rock-salt lanthanum monoantimonide (Fm-3m), under an applied pressure of 1 GPa; AM05; avg. Fermi velocity v_F 5.109 10⁵ m/s
wurtzite Si0.5Ge0.5 (P63mc), +2.4% equibiaxial strain in (0001); HSE; calculated direct band gap 0.657 eV
trigonal Mg1 S2 Se1 Zn2 (P3m1), (0001) in-plane biaxial strain of +3%, no out-of-plane cell relaxation; GGA-PBE; static relative permittivity 10
cubic calcium ruthenium trioxide (Pm-3m); r²SCAN; elastic modulus C44 56.05 GPa; largest local spin magnetic moment μ_spin 1.146 Bohr magnetons; ν (Hill average) 0.304; speed of sound (longitudinal, polycrystalline) 7.624 km/s; transverse elastic wave velocity in the polycrystal 4.042 km/s; elastic-constant Debye temperature T_D 591.1 K [observed: CaRuO3 (Pnma): Debye temperature = 370 K (calorimetric, from low-temperature T^3 term, 3 to 10 K)]
defect chalcopyrite ZnGa2Se4 (I-4); HSE06@PBE; calculated VBM–CBM gap 2.4 eV [observed: band gap = 2.47 eV (powder, 295 K, diffuse reflectance)]
cubic PbTiO3 (Pm-3m); GGA-PBE; hole conductivity effective mass (directional harmonic mean) 0.447 m₀
monoclinic yttrium oxyorthogermanate (C2/c), -0.8% equibiaxial strain in (001); GGA-PBE; calculated direct band gap 4.126 eV
germanium(IV) selenide, two-dimensional (2D) nanosheet, under an in-plane biaxial strain of +3.2%; PBE+D3; ionization potential 6.1 eV
cupric telluride, two-dimensional (2D) nanosheet; r2SCAN+rVV10; vacuum work function 4.5 eV
monoclinic Ni3 Pd3 Rb4 S8 (C2), -1% equibiaxial strain in (001); HSE; calculated direct band gap 2.447 eV
trigonal ordered Ge0.625Si0.375 (P3m1); PET-OMat-S (machine-learned potential); mean atomic volume 22 A^3/atom
orthorhombic Co2 Fe3 Ni1 (Cmmm); EAM (force field) (remark: doubtful: it relaxed to a cell whose proportions differ from the given one's by over 8%); B_0 167 GPa
rhombohedral Co1 Ni1 Si4 (R-3m), (0001) in-plane biaxial strain of -2.4%, no out-of-plane cell relaxation; GGA-PBEsol; mean NN distance 2.249 Å; shortest Co–X distance (X in the first shell) 2.230 Å; maximum first-shell bond length around cobalt 2.289 Å
TiSn2Se6, sheet, +3% uniaxial strain along a shortest lattice vector; HSE; calculated VBM–CBM gap 0.8 eV
fluorite CdF2 (Fm-3m); GGA-PBEsol (remark: without LO-TO splitting); top zone-centre optical mode 303 cm^-1 [observed: highest zone-centre phonon = 315 cm⁻¹ (300 K, Raman scattering)]
orthorhombic Cr2 Sn6 Ti1 (C222); GGA-PBE (remark: doubtful); mean atomic volume 21 A^3/atom
monoclinic Al1 Ga1 N4 Sb2 (Pm); SevenNet-l3i5 (machine-learned potential); mean atomic volume 15 A^3/atom
Pb2ZrTaO6 (P4/mmm), -1.5% biaxial strain in the (001) plane; r²SCAN; unit-cell parameter a 5.734 Å; cell length c 4.149 Å; mass density 9.527 g cm⁻³; mean NN distance 2.182 Å; shortest O–X distance (X in the first shell) 1.973 Å; maximum first-shell bond length around oxygen 2.081 Å
hexagonal caesium nickel chloride (P63/mmc), ε = +2.4% along [0001], all other strain components zero; r²SCAN; largest local spin magnetic moment μ_spin 1.583 Bohr magnetons; energy relative to the unstrained structure 2.392 meV/atom; uniaxial tensile stress (negative in compression) 1.411 GPa [observed: unstrained CsNiCl3 (P63/mmc): ordered moment = 1.05 μB (for Ni, extrapolated to 0 K)]
trigonal ordered Ta0.5Nb0.5N (P3m1); SevenNet-0 (machine-learned potential); ΔE_f -0.8 eV atom⁻¹
monoclinic ordered Sc0.75Ga0.25N (P21/m); GGA-PBEsol; hole conductivity effective mass (directional harmonic mean) 0.524 m₀
trigonal ordered Ge0.875Sn0.125 (P3m1), -1.5% equibiaxial strain in (0001); GGA-PBE; energy relative to the unstrained structure 5.115 meV/atom; avg. in-plane stress (+ = tension) -2.145 GPa
monoclinic Li3 Ni2 O6 Sb1 (C2/m), C2/m chemical order, 56% hetero-pairs; MACE-MPA-0 (machine-learned potential); energy relative to the C2/m ordering with 67% unlike pairs 33.72 meV/atom
tetragonal germanium(IV) oxide, strained +2.25% in shear between [100] and [001]; HSE06@PBE; calculated VBM–CBM gap 3.0 eV [observed: unstrained GeO2 (rutile, P42/mnm): band gap = 4.68 eV]
Sn5S4Se (Immm); GGA-PBE; unit-cell parameter a 4.163 Å; length of lattice vector b 5.898 Å; cell length c 20.82 Å; mass density 5.203 g cm⁻³; mean NN distance 2.923 Å; shortest Se–X distance (X in the first shell) 2.949 Å
hexagonal platinous sulfide (P63/mmc); GGA-PBEsol; mass density 11.65 g cm⁻³; mean NN distance 2.534 Å; unit-cell parameter a 3.689 Å; cell length c 5.493 Å; ⟨d_NN⟩ (Pt site, 8-fold coordination) 2.587 Å [observed: PtS (P42/mmc): density = 10.04 g/cm³ (298 K)]
Mo2S3Se (P3m1), +3% uniaxial strain along [1-100], other dimensions held; MACE-MPA-0+D3(BJ) (machine-learned potential); minimum optical phonon frequency ω_min at the Γ point (imaginary modes negative) 23.11 cm^-1
tetragonal In2 N1 P1 (P-4m2); MACE-MPA-0 (machine-learned potential); mean atomic volume 20 A^3/atom
D019 WCo3; GGA-PBE; D(E) averaged from about 0.2 eV below to about 0.2 eV above E_F 0.735 states/eV per atom; spin polarisation near the Fermi level -8.10 %; largest local spin magnetic moment μ_spin 0.307 Bohr magnetons
zinc-blende InAs (F-43m), -2% biaxial strain in the (001) plane; GGA-PBEsol; mean atomic volume 28 A^3/atom [observed: unstrained InAs (F-43m): volume = 27.79 Å³/atom (diffraction)]
orthorhombic Cl4 Cu1 Ga1 (Cmmm), under an applied pressure of 6 GPa; rev-vdW-DF2 (remark: doubtful: the gap is so narrow that the bands may be inverted); m_e* 0.55 m₀
monoclinic Ge1 O8 Si2 Sn1 (C2); DFT-LDA (remark: doubtful: it relaxed to a cell whose proportions differ from the given one's by over 8%); minimum optical phonon frequency ω_min at the Γ point (imaginary modes negative) 78.14 cm^-1